DFT results

At the PBE level, Cd substituting for In (Cd<sub>In</sub>) (site 2 of 2) in bixbyite indium(III) oxide (on 1 of 16 sublattice sites) shows a total spin moment m<sub>s</sub> of the cell of 0.998 μ_B and a highest spin moment of any atom of 0.091 μ_B. At the PET-OMAD-S (machine-learned potential) level, C<sub>2</sub>NbTa [C2/m] shows an average volume per atom of 11.0 Å^3/atom. According to PBE, cubic titanium disulfide(001) [Fd-3m] (9.6 Å thick film) has an ionization energy of 5.94 eV. At the HSE06 level, Cu substituting for Zn (Cu<sub>Zn</sub>) in GeMgO<sub>4</sub>Zn [Imma] (on 1 of 4 sublattice sites) (remark: doubtful) shows a calculated maximum gap around the Fermi energy of 2.846 eV. According to GLLB-SC, Sn3GeI8 [R-3m] has a harmonic mean of the directional hole effective masses of 0.855 m0. At the PBE+D3(BJ) level, tungsten sulfoselenide (WSeS) [P-3m1] shows a lattice parameter a of 3.214 angstrom and a lattice parameter c of 24.94 angstrom. According to r2SCAN+D4, an isolated sheet of GaInSe<sub>2</sub> (remark: doubtful) has an ionization energy of 6.19 eV. According to PET-OMAD-S (machine-learned potential), Ta2WMo2 [Fmmm] (remark: without LO-TO splitting) has a highest phonon wavenumber at q = 0 (without LO–TO splitting) of 224 1/cm. According to r2SCAN, HfGe2SiO8 [Pm] has an average volume per atom of 9.7 Å^3/atom. At the PBE level, a (010) film of AlBN2 (about 10 Å thick (on the ordered crystal's own axes), with Ga for the outermost Al) shows an average nearest-neighbor distance of 1.664 angstrom, a separation of the outermost nuclei along the surface normal of 8.201 angstrom and a nearest-neighbour separation between a substitutional atom and the host film of 1.870 angstrom. At the HSE06 level, NbO<sub>4</sub>Ti [Cmmm] shows a calculated VBM–CBM gap of 0.00 eV. According to PBEsol, the (110) surface of zinc-blende AlAs [F-43m] (8.0 Å film) has a calculated VBM–CBM gap of 1.05 eV. In experiments on bulk AlAs (F-43m), the band gap is 2.16 eV. At the PBE+D3(BJ) level, layered hexagonal aluminum nitride(10-10) (8.6 Å thick film) (remark: doubtful: it includes the strain energy of another functional's geometry) shows an E<sub>surf</sub> of 2.31 J m-2. According to PBEsol, RuSeTe [P2<sub>1</sub>3] has a ρ of 8.773 g cm⁻³, an average nearest-neighbor distance of 2.539 angstrom, a lattice parameter a of 6.153 angstrom, an average distance from Te to its 4 nearest neighbors of 2.608 angstrom and an average distance from Se to its 4 nearest neighbors of 2.547 angstrom. According to HSE06, GeSi2O6 [C2] has a calculated maximum gap around the Fermi energy of 6.467 eV and a calculated energy gap between occupied and unoccupied states of 6.467 eV. According to PBE, the (010) surface of TiGeSi [Imm2] (8.7 Å film) has an average nearest-neighbor distance of 2.663 angstrom, a z<sub>max</sub> − z<sub>min</sub> of the slab's atomic positions of 7.199 angstrom and a closest atom–atom distance of 2.617 angstrom.